Volume: calculated and measured

### cubic spinel LiMn2O4
| source | value | notes |
|---|---|---|
| PBE | 9.65 Å³/atom | calculated |
| r2SCAN | 9.37 Å³/atom | calculated |
| PBEsol | 9.329 Å³/atom | calculated |
| experiment | 10.00 Å³/atom | diffraction |
| experiment | 10.01 Å³/atom | diffraction |
| experiment | 9.99 Å³/atom | diffraction |
| experiment | 9.92 Å³/atom | diffraction |

### CH4O2N2 (P212121)
| source | value | notes |
|---|---|---|
| r²SCAN+D4 | 8.02 Å³/atom | calculated |
| r²SCAN+rVV10 | 7.93 Å³/atom | calculated |
| experiment | 8.18 Å³/atom | 100 K, diffraction |

### CsAsSe2 (P21/c)
| source | value | notes |
|---|---|---|
| r2SCAN | 35.36 Å³/atom | calculated |
| r²SCAN+rVV10 | 33.45 Å³/atom | calculated |
| experiment | 33.99 Å³/atom | 292 K, diffraction |

### C6H28N6S6Sn2 (P-1)
| source | value | notes |
|---|---|---|
| r2SCAN | 11.19 Å³/atom | calculated |
| PBEsol | 10.94 Å³/atom | calculated |
| experiment | 11.03 Å³/atom | 170 K, diffraction |